Simulation summary

Fe3Co3Zn2C2 (P4mm) was studied in r2SCAN, where its magnetic moment per atom equals 0.98 μB per atom.
FeOCl (#13) ([100] axis strained by +1%, remaining dimensions unchanged) was studied in LDA, where its magnetic moment per atom equals 0.00 μB per atom.
Within HSEsol, Mn2OSe (P-4m2) (+2% biaxial strain in the (001) plane) is found to have a magnetic moment per atom of 0.00 μB per atom.
Within PBEsol, ScNiSb (#216) (in the unit cell of ScPtSb) is found to have a magnetic moment per atom of 0.00 μB per atom.
In experiments on unstrained Fe0.5Ni0.5 (alloy, Fm-3m), the saturation moment per atom is 1.56 μB (single crystal, 300 K, disordered, volume magnetization). NiFe (P4mm) (-0.5% biaxial strain in the (001) plane) was studied in PBE, where its magnetic moment per atom equals 1.59 μB per atom.
Within RPBE, Cu2FeSnS4 (I-42m) (+4.5% uniaxial strain along [110]) is found to have a magnetic moment per atom of 0.49 μB per atom.
IrRhCo$_2$ (#8) (+2% [010] uniaxial strain) was studied in PBEsol, where its magnetic moment per atom equals 0.66 μB per atom.
B1 CrN was studied in LDA (VWN) (remark: not the ground state), where its magnetic moment per atom equals 0.74 μB per atom.
IrMn (#123) ((001) in-plane biaxial strain of +2.4%) was studied in SCAN, where its magnetic moment per atom equals 0.00 μB per atom.
Ba2ZnOsO6 (Fm-3m) was studied in r2SCAN, where its magnetic moment per atom equals 0.20 μB per atom.
Within PBE, BaSrMgReO$_6$ (#216) is found to have a magnetic moment per atom of 0.10 μB per atom.
VNbO$_4$ (#65) ((010) plane strained biaxially by +3%, remaining dimensions unchanged) was studied in vdW-DF-cx, where its magnetic moment per atom equals 0.32 μB per atom.
CuTaRuCo$_5$ (#25) (in the unit cell of TiTaRuCo$_5$) was studied in PBEsol, where its magnetic moment per atom equals 0.84 μB per atom.
Within PBE+U, Sr4ScMn2O9 (Fmm2) is found to have a magnetic moment per atom of 0.44 μB per atom.
Within PBEsol, Ta$_3$Fe$_3$S$_8$ (#166) (in the unit cell of Ru$_3$Fe$_3$S$_8$) (remark: doubtful) is found to have a magnetic moment per atom of 0.20 μB per atom.
RbTiSSe (#25) was studied in PBEsol, where its magnetic moment per atom equals 0.25 μB per atom.
FeRu (P4/nmm) (-1.5% biaxial strain in the (001) plane) was studied in PBEsol, where its magnetic moment per atom equals 1.03 μB per atom.
Cu$_2$CrGeO$_5$ (#129) was studied in r2SCAN, where its magnetic moment per atom equals 0.22 μB per atom.
When Fe3Al (Fm-3m) at ambient pressure is measured, the saturation moment per atom is 1.3 μB. Fe3Al (Fm-3m) (at 5 GPa) was studied in PBEsol, where its magnetic moment per atom equals 1.41 μB per atom.
Experiment gives Fe0.25Pt0.75 (alloy, Fm-3m) a saturation moment per atom of 0.94 μB (4.2 K, magnetization). Within AM05, L12 Pt$_3$Fe (#221) (remark: not the ground state) is found to have a magnetic moment per atom of 1.06 μB per atom.
Within PBEsol, Fe$_3$AlB (#221) is found to have a magnetic moment per atom of 0.82 μB per atom.
Fe$_3$Cd$_9$Si (#194) was studied in PBE, where its magnetic moment per atom equals 0.00 μB per atom.
PtCo$_3$Si$_4$ (#38) ((010) in-plane biaxial strain of +1%) was studied in PBEsol, where its magnetic moment per atom equals 0.16 μB per atom.
ordered MnS$_{0.5}$Te$_{0.5}$ (#166) (+2.4% [0001] uniaxial strain) was studied in SCAN, where its magnetic moment per atom equals 0.00 μB per atom.
Ti$_7$Cu$_3$Al$_4$ (#99) was studied in PBE, where its magnetic moment per atom equals 0.02 μB per atom.
TiSiGeNbO$_8$ (#119) was studied in WC, where its magnetic moment per atom equals 0.08 μB per atom.
Within PBEsol+U, goethite (HFeO$_2$) is found to have a magnetic moment per atom of 0.00 μB per atom.
Within PBE, ordered Ta$_{0.5}$Nb$_{0.5}$Co$_2$ (#216) ([001] axis strained by -2.4%, remaining dimensions unchanged) is found to have a magnetic moment per atom of 0.12 μB per atom.
Co$_2$SnWO$_7$ (#8) was studied in mBJ, where its magnetic moment per atom equals 0.55 μB per atom.
AgCrSeTe (R3m) (-1.5% biaxial strain in the (0001) plane) was studied in PBE, where its magnetic moment per atom equals 0.75 μB per atom.
Ti2CuNiAl8 (P4/mmm) was studied in PBEsol, where its magnetic moment per atom equals 0.06 μB per atom.
alpha-MnS was studied in PBE (remark: not the ground state), where its magnetic moment per atom equals 2.23 μB per atom.